Simulation summary

Crystal	Space group	System	Theory	Result	lab value
trigonal Cd3Mg3Se5Te	No. 156	-2.4% strain applied along the [0001] axis	HSE06	lattice parameter a 4.372 angstrom; length of lattice vector c 20.59 angstrom; density 4.543 g/cm3; average nearest-neighbor distance 2.611 angstrom; d_min(Se–first shell) 2.560 angstrom; maximum first-shell Se–neighbour separation r_max 2.655 angstrom	-
NaMgPO4	I-4	at 20 GPa	HSE06	lattice parameter a 4.985 angstrom; length of lattice vector c 6.237 angstrom; density 3.049 g/cm3; average nearest-neighbor distance 1.651 angstrom; average distance from the P site to its 4 nearest neighbors 1.519 angstrom	-
monoclinic calcium diantimonide	No. 11	-	PBEsol	lattice parameter a 4.594 angstrom; cell length b 4.236 angstrom; length of lattice vector c 8.665 angstrom; density 5.791 g/cm3; average nearest-neighbor distance 3.096 angstrom; interaxial angle β in the conventional cell 105.3 °	a = 4.741, b = 4.182, c = 9.073 Å (monoclinic CaSb2 type, powder XRD, on the paper's own axes)
hexagonal barium aluminate	No. 182	-	r²SCAN	lattice parameter a 5.204 angstrom; length of lattice vector c 8.894 angstrom; density 4.065 g/cm3; average nearest-neighbor distance 1.910 angstrom; Al–neighbour distance averaged over the 4 closest atoms 1.749 angstrom	a = 5.218 Å (hexagonal, subcell; superstructure doubles a, X-ray diffraction); BaAl2O4 (P63): density 3.99 g/cm³
hexagonal GePd2	No. 189	-	r²SCAN	lattice parameter a 6.675 angstrom; length of lattice vector c 3.507 angstrom; density 10.51 g/cm3; average nearest-neighbor distance 2.527 angstrom; d_min(Pd–first shell) 2.475 angstrom; maximum first-shell Pd–neighbour separation r_max 2.908 angstrom	a = 6.712, c = 3.408 Å (Fe2P type), density 10.69 g/cm³ (Fe2P type, X-ray density)
tetragonal Mg2ScSn	No. 123	-	r²SCAN	lattice parameter a 4.356 angstrom; length of lattice vector c 4.568 angstrom; density 4.066 g/cm3; average nearest-neighbor distance 3.080 angstrom; d_min(Mg–first shell) 3.080 angstrom; maximum first-shell Mg–neighbour separation r_max 3.156 angstrom	-
CdI2-type hafnium disulfide	-	P = 3 GPa	r²SCAN+D3(BJ)	lattice parameter a 3.578 angstrom; length of lattice vector c 5.599 angstrom; density 6.490 g/cm3; average nearest-neighbor distance 2.518 angstrom; d_min(S–first shell) 2.518 angstrom; maximum first-shell S–neighbour separation r_max 2.518 angstrom	HfS2 (CdI2 type, P-3m1) at ambient pressure: a = 3.625, c = 5.846 Å; HfS2 (hexagonal, P-3m1) at ambient pressure: density 6.03 g/cm³ (theoretical density)
Hf3Te2	I4/mmm	-	r²SCAN+D3(BJ)	lattice parameter a 3.682 angstrom; length of lattice vector c 18.21 angstrom; density 10.64 g/cm3; average nearest-neighbor distance 2.937 angstrom; d_min(Te–first shell) 2.917 angstrom; maximum first-shell Te–neighbour separation r_max 3.018 angstrom	a = 3.684, c = 17.901 Å (cell quoted from ICSD entry 75936)